| compound | space group | method | remark | result | experiment |
|---|---|---|---|---|---|
| CdCl2-type iron dichloride | - | AM05 | it relaxed far from the starting structure | Fe spin magnetic moment m_s 3.45 μB | ordered moment 4.4 μB (hexagonal, for Fe, neutron diffraction) |
| D03 triiron aluminide | - | revPBE | - | Fe spin magnetic moment m_s 2.44 μB | ordered moment 2.18 μB (for Fe) |
| LiFePO4 | Pnma | MS2 | - | Fe spin magnetic moment m_s 3.34 μB | ordered moment 3.8 μB (olivine, for Fe, neutron diffraction) |
| L12 FePd3 | Pm-3m | rVV10 | - | Fe spin magnetic moment m_s 3.30 μB; Pd spin magnetic moment m_s 0.36 μB | ordered moment 2.73 μB (Cu3Au type, for Fe, 300 K, neutron diffraction and magnetization), ordered moment 0.51 μB (Cu3Au type, for Pd, 300 K, neutron diffraction and magnetization) |
| kagome Fe3Sn2 | R-3m | B3LYP | - | Fe spin magnetic moment m_s 2.96 μB | ordered moment 2.1 μB (single crystal, for Fe, 5 K, saturation magnetization per Fe) |
| BaFe2Se3 | Pnma | optB86b-vdW | - | Fe spin magnetic moment m_s 2.29 μB | ordered moment 2.8 μB (orthorhombic Pnma, powder, for Fe, neutron scattering) |
| calcite-type iron(III) borate | - | BLYP | - | Fe spin magnetic moment m_s 3.72 μB | ordered moment 4.7 μB (for Fe, 77 K) |
| K2FeGe3Se8 | P21 | r²SCANh | - | Fe spin magnetic moment m_s 3.44 μB | - |
| diiron arsenide (Fe2As) | P4/nmm | GGA-PBEsol | - | Fe spin magnetic moment m_s 2.00 μB | ordered moment 2.05 μB (for Fe, on the Fe site with the larger moment) |
| schafarzikite (FeSb2O4) | - | optB88-vdW | - | Fe spin magnetic moment m_s 3.32 μB | ordered moment 3.8 μB (for Fe, 4.2 K, neutron powder diffraction) |
| hercynite (ferrous aluminate) | - | vdW-DF2 | - | Fe spin magnetic moment m_s 3.19 μB | - |
| neodymium ferrite (NdFeO3) | Pnma | revPBE+D3 | 4f moments left out | Fe spin magnetic moment m_s 3.57 μB | ordered moment 4.57 μB (for Fe, 43 K, neutron powder diffraction) |